DFT results

According to DFT-PBEsol, K4IF3 (space group Pm-3m) has an aggregate shear-wave velocity VS of 2.046 km s⁻¹ and a Debye temperature from elastic constants of 222.8 K. At the DFT-PBEsol level, beta-HgS (space group F-43m) shows a unit-cell edge length a of 5.889 Å, a crystallographic density Dx of 7.566 g/cm^3, an average nearest-neighbor distance ⟨dNN⟩ of 2.550 Å and an average distance from S to its 4 nearest neighbors of 2.550 Å. In the lab, it shows a = 5.85 Å (cF8) and a density of 7.73 g/cm³ (β (black), powder). According to DFT-PBEsol, B1 ScS has a unit-cell edge length a of 5.146 Å, a crystallographic density Dx of 3.753 g/cm^3 and an average nearest-neighbor distance ⟨dNN⟩ of 2.573 Å. In experiments on it, a = 5.19 Å (NaCl type, 298 K) and the density is 3.66 g/cm³ (x-ray). According to GW (G0W0@PBE), cubic ZnS (under uniaxial strain of +1.5% in the [111] direction) has a calculated E_gap of 3.30 eV. In the lab, unstrained ZnS (zinc blende, F-43m) shows a band gap of 3.68 eV (direct, bulk). According to DFT (LDA), cubic BN (under an applied pressure of 4 GPa) has a calculated E_gap of 4.36 eV. As measured, BN (cubic, F-43m) at ambient pressure has a band gap of 6.4 eV. At the DFT-PBEsol level, ordered In0.25Sc0.25Al0.5N (space group I-4) shows a static dielectric constant κ of 10.8. At the WC level, α-quartz SiO2 ((0001)-plane biaxial strain: +0.5%) shows a ΔE vs. the undeformed cell of 0.163 meV/atom and a mean in-plane stress σ∥ (positive = tensile) of 0.415 GPa. At the DFT-PBEsol level, zinc-blende SiGe (space group F-43m) (-1.6% biaxial strain in the (001) plane) shows a crystallographic density Dx of 3.977 g/cm^3, an average nearest-neighbor distance ⟨dNN⟩ of 2.391 Å, a minimum first-shell coordination distance d_min of Si of 2.391 Å, a largest Si–ligand distance in the first coordination shell of 2.391 Å and a (001) out-of-plane strain of 1.236 %. At the DFT-PBEsol level, the Mo-W compound MoW2 (space group Immm) shows a ΔEf of 0.38 eV atom⁻¹. At the DFT-PBEsol level, Nb2C (space group P-3m1) shows a V/N of 13.8 Å³/atom. According to DFT-PBE, TiSnS4 (titanium tin sulfide) (space group I-4) (lattice parameters set to ZrSnS4 values) (remark: doubtful: it relaxed to a cell whose proportions differ from the given one's by over 8%) has a hole effective mass (harmonic mean over directions) of 1.563 m0. At the DFT (LDA) level, wurtzite ZnO (space group P6_3mc) ((0001)-plane biaxial strain: +0.5%) shows a calculated Eg (direct) of 0.803 eV. When unstrained ZnO (P63mc) is measured, the band gap is 3.2 eV (300 K). At the DFT-PBEsol level, Ti3NbN4 (space group Pm-3m) shows a compression modulus of 310 GPa. At the DFT-HSE06 level, ordered Sn0.25Si0.75 (space group P-4m2) (under uniaxial strain of -0.8% in the [100] direction) shows a calculated Eg (direct) of 0.995 eV. At the DFT-PBEsol level, the Lu-Au-Sn compound LuAuSn (space group F-43m) shows a V/N of 23.5 Å³/atom. Measurements on it find a volume of 23.58 Å³/atom (diffraction). At the DFT-PBE level, ordered Ga0.25Sc0.25Al0.5N (space group R-3m) shows a CBM effective mass of 0.47 m0.